First-principles data

Ga_i^{0} in BaGaP2O8 (#147) (supercell of 36 atoms) was studied in r²SCAN, where its maximum atomic displacement in the host lattice equals 0.367 Å.
As measured, undoped Lu2Si2O7 (C2/m) has an optical gap of 7.15 eV (10 K, exciton peak in synchrotron VUV luminescence excitation). Cr_Si in beta-Lu2Si2O7 (substituted fraction x = 1/6) was studied in HSE, where its theoretical largest energy gap near the Fermi level equals 4.143 eV, its theoretical E_LUMO − E_HOMO equals 4.143 eV and its net spin magnetization integrated over the cell equals 2 μB.
Within HSE03, Au_Pd in MgPtPd2 (#123) (substituted fraction x = 1/16) is found to have a DOS near EF (about ±0.4 eV) of 0.621 states/eV per atom.
Sc2Zn (#139) was studied in PET-OMat-S (machine-learned potential) (remark: without LO-TO splitting), where its top zone-centre optical mode equals 184 cm⁻¹.
Within r2SCAN+SOC, a (10-10) slab of YHg3 (#194) (11.3 Å slab) is found to have a DOS near EF (about ±0.2 eV) of 0.643 states/eV per atom.
Within r²SCAN, TaMo3Se7Cl (P1) (middle pair) (remark: doubtful: it includes the strain energy of another functional's geometry) is found to have a binding energy Eb of the defect pair (negative for attraction) of 0.395 eV.
Within DFT-LDA, a (100) slab of PtGeS (#29) (5.9 Å slab) is found to have a CBM depth below vacuum of 4.97 eV.
Within GGA-PBEsol, Ir_Co in SrCoRuGe2 (#119) (substituted fraction x = 1/5) is found to have a DOS near EF (about ±0.4 eV) of 0.516 states/eV per atom.
Cu_Ag in La5Ag (#123) (substituted fraction x = 1/4) was studied in GGA-PBEsol, where its DOS near EF (about ±0.4 eV) equals 1.349 states/eV per atom.
Within DD-r2SCANH, H_i^{0} in InCrO3 (#148) (supercell of 40 atoms) is found to have a theoretical largest energy gap near the Fermi level of 1.165 eV, a theoretical E_LUMO − E_HOMO of 1.120 eV, a net spin magnetization integrated over the cell of 25 μB and a highest spin moment of any atom of 3.664 μB.
A (11-20) slab of Ba2CaBiO6 (#148) (9.2 Å slab) was studied in HSE, where its theoretical E_gap equals 0.00 eV.
Pd_Ge (site 1 of 2) in ZrTiGe2O8 (#3) (substituted fraction x = 1/4) was studied in HSE (remark: doubtful: it includes the strain energy of another functional's geometry), where its substitution energy equals 4.50 eV.
Within r2SCAN+D3(BJ)-ATM, YScCS (#160) is found to have a V/N of 17.0 Å^3/atom.
Within HSEsol, the (11-20) surface of hexagonal CsVCl3 (P63/mmc) (14.4 Å film) (remark: not the ground state) is found to have a highest spin moment of any atom of 2.636 μB.
Within MS-B86bl, V_Nb^{0} in NbMo3 (#123) (in the niobium-rich limit, using a cell of 32 atoms) (remark: doubtful: it includes the strain energy of another functional's geometry) is found to have a defect formation energy of 4.61 eV.
As_O in ZnO (#216) (substituted fraction x = 1/16) was studied in BLYP+D3, where its net spin magnetization integrated over the cell equals 1 μB and its highest spin moment of any atom equals 0.424 μB.
Within GGA-PBEsol, a (11-20) slab of CdGaSbTe (#160) (8.8 Å slab) is found to have a surface formation energy of 0.37 J m⁻².
Within r2SCAN+rVV10, the (010) surface of Y3Pt2Ni (P21/m) (8.7 Å film) is found to have a DOS near EF (about ±0.2 eV) of 0.623 states/eV per atom.
Within HSE03, V_Sn^{0} in CdZn3Sn2O8 (#166) (supercell of 28 atoms) is found to have a net spin magnetization integrated over the cell of 4 μB and a highest spin moment of any atom of 0.829 μB.
full-Heusler ZrNi2In was studied in mBEEF, where its DOS near EF (about ±0.4 eV) equals 0.703 states/eV per atom.
Within LAK, S substituting for O (site 7 of 7) in La2Zr2GeO9 (C2/m) (1 in 18) (remark: doubtful: it includes the strain energy of another functional's geometry) is found to have a substitution energy of 3.14 eV.
Within BEEF-vdW, a (110)-oriented film of SrCaAg2 (~11 Å thick, outermost Ca replaced by Ba) is found to have a DOS near EF (about ±0.2 eV) of 0.869 states/eV per atom.
Ar_i^{0} in MoF5 (#15) (supercell of 36 atoms) was studied in DFT-LDA, where its net spin magnetization integrated over the cell equals 6 μB and its highest spin moment of any atom equals 1.403 μB.
La3SnSb2 (#71) was studied in GGA-PBEsol, where its V/N equals 33.6 Å^3/atom.